Simulation summary

| crystal | space group | case | theory | remark | result | expt. |
|---|---|---|---|---|---|---|
| MgGeN₂ (magnesium germanium nitride) | P3m1 | - | PBEsol | without LO-TO splitting | maximum zone-center phonon frequency (no LO-TO splitting) 816 cm^-1 | - |
| Zr₂W₃Si₄ | C2/m | - | PBEsol | - | formation energy from the elements -0.11 eV atom⁻¹ | - |
| stishovite (SiO2) | P42/mnm | at 12 GPa | SevenNet-l3i5+D3(BJ) (machine-learned potential) | - | mean atomic volume 7.6 Å^3/atom | SiO2 (P42/mnm) at ambient pressure: volume 7.77 Å³/atom (diffraction) |
| MoNbS₄ | Pm | - | optB88-vdW | - | formation energy from the elements -1.17 eV atom⁻¹ | - |
| MnTiSr₂O₆ | P4/mmm | (001)-plane biaxial strain: +0.8% | SCAN | not the ground state | highest spin magnetic moment among all atomic sites 2.620 Bohr magnetons | - |
| CrNbO4 | Cmmm | spins alternating (001) planes | PBE | - | mass per unit volume 5.254 g/cm^3; avg. NN distance rNN 1.992 Å | - |
| TaTiN₂ | R3̄m | - | r2SCAN | - | electronic DOS in a window of about ±0.2 eV centered on the Fermi energy 0.412 states/eV per atom; average Fermi velocity 8.186 10⁵ m/s | - |
| CrGeTe3 | R-3 | on the lattice of CrSiTe3 | TASK | - | highest spin magnetic moment among all atomic sites 3.283 Bohr magnetons | unstrained CrGeTe3 (layered van der Waals crystal, ferromagnetic, R-3): ordered moment 3 μB (single crystal, for Cr, 10 K, magnetization) |
| romarchite (tin monoxide) | - | - | rev-vdW-DF2 | - | calculated minimum direct band gap 1.949 eV | smallest direct gap 2.27 eV |
| Au₂IBr | I4₁md | - | r2SCAN+D3(BJ)-ATM | - | mean atomic volume 31.5 Å^3/atom | - |
| Se (selenium) | P3₁21 | (0001)-plane biaxial strain: +1.5% | PBE+D3(BJ) | doubtful | static dielectric constant κ 22.6 | unstrained Se (hexagonal, P3121): static permittivity 8.5 (300 K) |
| halite (sodium chloride) | - | +2% [001] uniaxial strain, lateral dimensions fixed | LDA | doubtful | min. optical phonon freq. at Γ (imag. as negative) 170.8 cm^-1 | - |